In experiments on VBiO4 (C2/c), the bulk modulus is 150 GPa. LAK predicts that tetragonal zircon VBiO4 has a bulk elastic modulus of 120 GPa.
As measured, PdS (P42/m) has a = 6.429, c = 6.608 Å (diffraction). vdW-DF3-opt2 gives vysotskite (PdS) (P42/m) an a-axis length of 6.463 angstrom and a lattice parameter c of 6.635 angstrom.
PBE+D3 predicts that C15 Cr2Zr has a spin magnetic moment μS on the chromium atom of 0.00 μ_B.
r2SCAN meta-GGA predicts that orthorhombic W2BiEuO9 (Pnma) has a ΔHf of -2.4 eV per atom.
r²SCAN with independent particles and HSE06's gap, at 589 nm predicts that scheelite-type GdLiF4 (with r2SCAN cell and atomic positions) has a refractive index (RI) of 1.48 and a refractive index anisotropy (Δn) of 0.0138.
Measurements on CdF2 (Fm-3m) find a band gap of 8.0 eV (approximate). vdW-DF-cx predicts that fluorite CdF2 (Fm-3m) has a computed band gap of 3.0 eV.
revPBE+D3 gives orthorhombic KYTe2O6 (Pnma) a ΔHf of -1.9 eV per atom.
When ZnTe (F-43m) is measured, the electronic permittivity is 7.28. r²SCAN+rVV10 with independent particles and r²SCAN+rVV10's gap gives ZnTe (after r2SCAN+rVV10 structural relaxation) an electronic contribution to the dielectric constant of 8.10.
AM05 predicts that orthorhombic ScSmO3 (Pnma) has an isotropic modulus of rigidity of 85.3 GPa, an E (polycrystalline average) of 219 GPa, a ν_iso of 0.286, a C11 of 305 GPa, a C12 of 117 GPa and a C13 of 129 GPa.
Experimentally, HgCs2Se2 (Pbam) has a = 8.185, b = 10.33, c = 4.711 Å (100 K, diffraction, on the paper's own axes). GGA-PBEsol predicts that orthorhombic HgCs2Se2 (Pbam) has an a-axis length of 8.187 angstrom, a unit-cell edge length b of 10.279 angstrom and a lattice parameter c of 4.719 angstrom.
B3LYP gives monoclinic CaB4O7 (P21/c) a computed band gap of 7.6 eV.
vdW-DF3-opt2 predicts that tetragonal Ir2EuSi2 (I4/mmm) has a spin magnetic moment μS on the europium atom of 6.60 μ_B.